{"compound": "CdZnO2", "space_group": "P3m1", "method": "PBEsol", "volume [Å³/atom]": 13.9}
{"compound": "strontium copper tungstate", "space_group": "Fm-3m", "system": "P = 2 GPa", "method": "PBE", "theoretical band gap [eV]": 0.00}
{"compound": "TaNb₂N₃", "space_group": "Amm2", "system": "+1.5% strain applied along the [010] axis", "method": "PBE", "density of states within about 0.2 eV of the Fermi level [states/eV per atom]": 0.088}
{"compound": "spinel cobalt(II,III) oxide", "system": "-0.75% equibiaxial strain in (111)", "method": "PBEsol", "remark": "not the ground state", "largest spin moment on one atom [μB]": 2.270, "energy relative to the unstrained cell [meV/atom]": 1.248, "mean in-plane stress, positive in tension [GPa]": -2.712, "experiment": "Co3O4 (Fd-3m): ordered moment = 3.26 μB (for Co²⁺ on the tetrahedral site, at 4.2 K, by neutron diffraction)"}
{"compound": "SnGeSeTe", "system": "2D sheet, uniaxially strained by +3% along a shortest lattice vector", "method": "HSE06@PBE", "theoretical band gap [eV]": 1.11}
{"compound": "AlN", "space_group": "F-43m", "system": "+1% biaxial strain in the (111) plane", "method": "PBEsol", "energy relative to the unstrained cell [meV/atom]": 3.073, "mean in-plane stress, positive in tension [GPa]": 4.757}
{"compound": "rhombohedral antimony", "space_group": "R-3m", "system": "+2% equibiaxial strain in (0001)", "method": "LDA", "remark": "doubtful", "density of states within about 0.2 eV of the Fermi level [states/eV per atom]": 0.062}
{"compound": "BaSrRu₂O₆", "space_group": "Amm2", "system": "applied [001]–[010] shear of +3%", "method": "PBEsol", "density of states within about 0.2 eV of the Fermi level [states/eV per atom]": 0.599, "energy relative to the unstrained cell [meV/atom]": 2.711, "shear stress [GPa]": 2.289}
{"compound": "LuNbS₄", "space_group": "I-4m2", "method": "PBEsol", "density of states within about 0.2 eV of the Fermi level [states/eV per atom]": 0.140}
{"compound": "InBNSb", "space_group": "R3m", "method": "PET-OMat-S (machine-learned potential)", "lowest optical phonon at the zone centre (negative if imaginary) [cm⁻¹]": 80.25}
{"compound": "ordered Sn₀.₈₇₅Si₀.₁₂₅", "space_group": "P-43m", "method": "PBE", "theoretical band gap [eV]": 0.00}
{"compound": "SiO2", "space_group": "C2/c", "system": "-1.5% uniaxial strain along [100]", "method": "PBEsol", "volume [Å³/atom]": 15.4, "experiment": "unstrained SiO2 (P3221): volume = 12.56 Å³/atom (diffraction)"}
{"compound": "RuNbO₄", "space_group": "Cmmm", "method": "MACE-MPA-0 (machine-learned potential)", "shear modulus (Hill average) [GPa]": 58.80, "Young's modulus (Hill average) [GPa]": 160.9, "Poisson's ratio (Hill average)": 0.368, "longitudinal speed of sound in a polycrystal [km/s]": 6.783, "transverse speed of sound in a polycrystal [km/s]": 3.099, "elastic Debye temperature [K]": 458.6}
{"compound": "W₂Mo₂Ge₃Si₅", "space_group": "Pm", "system": "+3% strain applied along the [010] axis", "method": "MACE-MPA-0 (machine-learned potential)", "volume [Å³/atom]": 14.5}
{"compound": "Fe₂ScIn₃S₈", "space_group": "R-3m", "system": "+1.5% equibiaxial strain in (0001)", "method": "r2SCAN", "net moment [μB/atom]": 0.57}
{"compound": "LiTaF₃", "space_group": "P6₃/mmc", "system": "-0.8% strain applied along the [1-100] axis", "method": "PBE", "volume [Å³/atom]": 18.1}
{"compound": "Pt₃Se₄S₂", "space_group": "R3", "system": "+2% equibiaxial strain in (0001)", "method": "PBE+D3(BJ)", "theoretical band gap [eV]": 0.00}
{"compound": "SrBiO₂I", "space_group": "Cmcm", "system": "ε = -1.5% along [100], all other strain components zero", "method": "r2SCAN", "mean electron mass [m_e]": 0.55}
{"compound": "PtCu", "space_group": "Pm-3m", "method": "MS2", "energy of formation [eV/atom]": -0.08}
{"compound": "molybdenum trioxide", "space_group": "Cmcm", "system": "+2.4% strain applied along the [001] axis", "method": "rev-vdW-DF2", "volume [Å³/atom]": 12.7, "experiment": "unstrained MoO3 (Pnma): volume = 12.68 Å³/atom (293 K, diffraction)"}
{"compound": "Sc₃GaO₆", "space_group": "R3", "method": "PBEsol", "hole mass (harmonic mean over directions) [m_e]": 1.305}
{"compound": "Ga2Al3", "space_group": "C2/m", "system": "-1.2% biaxial strain in the (001) plane", "method": "PBE", "density of states within about 0.2 eV of the Fermi level [states/eV per atom]": 0.405, "mean in-plane stress, positive in tension [GPa]": -0.924}
{"compound": "Cd3HgTe4", "space_group": "P3m1", "system": "+1% biaxial strain in the (0001) plane", "method": "Stillinger-Weber (force field)", "volume [Å³/atom]": 34.3}
{"compound": "ordered HgS₀.₅Se₀.₅", "space_group": "P-4m2", "system": "same cell size and shape as Cd₂SSe", "method": "AM05", "shear modulus (Hill average) [GPa]": 14.42, "Young's modulus (Hill average) [GPa]": 40.04, "elastic constant C11 [GPa]": 86.32, "elastic constant C12 [GPa]": 38.58, "elastic constant C13 [GPa]": 54.46, "elastic constant C33 [GPa]": 70.32}
{"compound": "MgCl2", "space_group": "Pnnm", "method": "GW (G0W0 from PBE)", "theoretical smallest direct gap [eV]": 7.607, "experiment": "MgCl2 (R-3m): band gap = 9.2 eV"}
{"compound": "LaIrIn₅", "space_group": "P4/mmm", "system": "+0.8% equibiaxial strain in (001)", "method": "PBEsol", "volume [Å³/atom]": 23.8}
{"compound": "La-123 (La-123)", "system": "+1.5% equibiaxial strain in (001)", "method": "r2SCAN", "longest distance from Ba to its first shell of neighbours [Å]": 2.946, "strain normal to the (001) plane [%]": -1.172}
{"compound": "ordered Ge₀.₅Si₂.₅N₄", "space_group": "Pm", "system": "ε = +2% along [010], all other strain components zero", "method": "r2SCAN", "hole mass (harmonic mean over directions) [m_e]": 1.031, "energy relative to the unstrained cell [meV/atom]": 7.257, "uniaxial stress, positive in tension [GPa]": 10.64}
{"compound": "NaAg3I4", "space_group": "P-43m", "method": "PBE+D3(BJ)", "energy of formation [eV/atom]": -0.63}
{"compound": "NbWMoSi₆", "space_group": "Fmm2", "system": "+1.2% equibiaxial strain in (001)", "method": "PET-MAD-S 1.6 (machine-learned potential)", "energy relative to the unstrained cell [meV/atom]": 5.769, "mean in-plane stress, positive in tension [GPa]": 5.452}
{"compound": "MgSnS₂", "space_group": "P4/nmm", "system": "P = 4 GPa", "method": "r²SCAN+rVV10", "mean electron mass [m_e]": 0.58}
{"compound": "PbSiS₄", "space_group": "P-4m2", "method": "PBE+D3(BJ)", "density [g/cm³]": 4.301, "mean distance to the nearest neighbour [Å]": 2.344, "lattice constant a [Å]": 3.587, "lattice constant c [Å]": 10.91, "mean distance from the Pb site to its 4 nearest neighbours [Å]": 2.479}